Sc4MgIr3 [R-3m] / r2SCAN (remark: metallic, and in good metals electrons carry most of the heat) / bulk-to-shear modulus ratio 2.13 / speed of longitudinal sound waves 4.89 km s⁻¹ / shear wave velocity 2.63 km s⁻¹ / average sound speed v_avg 2.94 km s⁻¹ / T_Debye 337 K / amorphous limit of the lattice thermal conductivity 0.84 W/(m K)
Sc2Hf2Co3 [R-3m] / r2SCAN / C11 168 GPa / C12 61.5 GPa / C13 75.8 GPa / C33 186 GPa / C44 75.5 GPa / C14 20.5 GPa
Ga7AlAs8 [F-43m] / r2SCAN / mean Bader basin volume V_Bader of Ga 16.7 Å3 / mean Bader basin volume V_Bader of Al 7.4 Å3 / mean Bader basin volume V_Bader of As 30.0 Å3
TiRhSn [P63/mmc] / r2SCAN / D(EF) 0.49 per eV per atom
K4V2S7 [C2/m] / r²SCAN+rVV10 / ΔE_hull 73 meV/atom / cohesion energy 3.93 eV atom⁻¹ / density ρ 2.19 g/cm3
AgFeCr2O8 [P-3m1] / r²SCAN+U / atomic volume 13.7 Å^3/atom
AlTi3N4 [Pm-3m] / r2SCAN / σ_abs/V for a small spherical nanoparticle in water at λ = 400–700 nm 41 μm²/μm³ / σ_abs/V for a small spherical nanoparticle in water at λ = 700–1350 nm 3.4 μm²/μm³
double perovskite Sr2YIrO6 [Fm-3m] / r2SCAN / Drude plasma energy ħΩ_p 2.10 eV / root-mean-square Fermi velocity 2.86 ×10⁵ m/s / resistivity–mean free path product (ρλ) 34.4 ×10⁻¹⁶ Ω m² / spin polarisation of the current -100 %
Ti6Pd5Sn [Immm] / r2SCAN / worst-axis resistivity scaling figure of merit ρ0 × λ 13.9 ×10⁻¹⁶ Ω m²
NbPd2Au [Pm] / r2SCAN / Drude plasma energy ħΩ_p 3.97 eV / root-mean-square Fermi velocity 4.07 ×10⁵ m/s / resistivity–mean free path product (ρλ) 14.1 ×10⁻¹⁶ Ω m² / min. plasma freq. 2.68 eV / Drude plasma energy (maximum over directions) 5.73 eV / resistivity–mean free path product along the best axis 6.88 ×10⁻¹⁶ Ω m²
MnRh2Zn [Fm-3m] / r2SCAN / modulus of elasticity in shear 83.5 GPa / Young's modulus E 218 GPa / lateral contraction ratio ν 0.31 / density ρ 10 g/cm3 / bulk modulus −V(∂P/∂V) 187 GPa / universal anisotropy index A^U 1.2
BaSe3 [Pc] / r²SCAN+rVV10 / atomic volume 31.6 Å^3/atom [experiment: BaSe3 (P-421m): volume = 28.15 Å³/atom (diffraction)]